DFT results

K2S2O5 [P2_1/m, monoclinic], N on the O site (site 1 of 3), substitution level 1/20 | hybrid DFT (HSE06) | calculated largest gap near EF: 2.421 eV | calculated energy separation between the highest filled and lowest empty states: 1.918 eV | net magnetic moment of the simulation cell (spin only): 1 μB | maximum site-projected spin moment: 0.129 μB
Mg2TaPt3 [P4/mmm, tetragonal] | DFT-PBEsol | density of states within about 0.2 eV of the Fermi energy: 0.407 states/eV per atom | G_VRH: 84.10 GPa | VRH Young's modulus: 215.2 GPa | single-crystal elastic constant C11: 308.2 GPa | single-crystal elastic constant C12: 77.85 GPa | single-crystal elastic constant C13: 121.0 GPa
Ti2BN [Cmcm], (001) surface, 9.0 Å film | DFT-PBEsol | surface formation energy: 3.13 J/m^2
Mg3Sc3Pd2Au [P-62m], (10-10) surface, 6.2 Å film | TM | density of states within about 0.2 eV of the Fermi energy: 0.919 states/eV per atom
KInSbH(11-20) [R3m, rhombohedral], 11.3 Å thick | DFT (LDA) (remark: doubtful: it includes the strain energy of another functional's geometry) | surface formation energy: 0.43 J/m^2
ordered Hf0.25Ti0.75Au [Fmm2, orthorhombic] | MACE-MPA-0 (machine-learned potential) | ΔEf: -0.37 eV per atom
CaAsP2 [P-1, triclinic] | DFT (r2SCAN) | lattice constant a: 5.667 Å | cell parameter along the b axis: 5.749 Å | c-axis lattice parameter: 5.797 Å | calculated density: 3.448 g/cm³ | mean nearest-neighbour distance: 2.412 Å | minimum nearest-neighbour distance: 2.186 Å
Fe2NiPt [P4/mmm, tetragonal] | EAM (force field) | cell volume per atom: 11.7 Å3/atom
Pt2PdZn4 [I4/mmm, tetragonal], Cd on the Zn site, substitution level 1/16 | DFT (r2SCAN) | ΔE_sub: 0.49 eV
CaZrO3 (calcium zirconate) [R-3, rhombohedral] | DFT-PBEsol | ΔEf: -3.37 eV per atom [experimental value: CaZrO3 (Pnma): formation enthalpy -1767 kJ/mol (298 K, Kubaschewski's thermochemical tables)]
Ba3Ga5 [P6_3/mmc, hexagonal], Y on the Ba site (18-fold site), substitution level 1/12 | DFT-PBEsol | density of states within about 0.4 eV of the Fermi energy: 0.455 states/eV per atom
TlPS3 [Immm], (110) surface, 20.5 Å film | r2SCAN+SOC | calculated direct gap Eg,dir: 2.178 eV
La3CuSiS7 [P6_3, hexagonal], Bi on the Si site, substitution level 1/4 | DFT-PBEsol | ΔE_sub: 3.24 eV
Hf3Zr4TiN8 [R-3m], B substituting for N (next to 3 Hf and 3 Zr), 1 in 16 | DFT (r2SCAN) (remark: doubtful) | ΔE_sub: 2.38 eV
ordered Ga1.5Al0.5NP(11-20) [R3m, rhombohedral], 5.3 Å thick | DFT (LDA) | valence band maximum below the vacuum level: 5.37 eV
Co2Pd2PtMn4 [C2/m, monoclinic] | MACE-MPA-0 (machine-learned potential) | ΔEf: -0.05 eV per atom